How well do first-principles methods describe EuAu2Ge2 (I4/mmm)?

Lattice constant c: lab: 10.34 Å (single crystal, single-crystal X-ray diffraction) | calculated: DFT (PBEsol) 10.34 Å
Lattice constant a: lab: 4.473 Å (single crystal, single-crystal X-ray diffraction) | calculated: DFT (PBEsol) 4.419 Å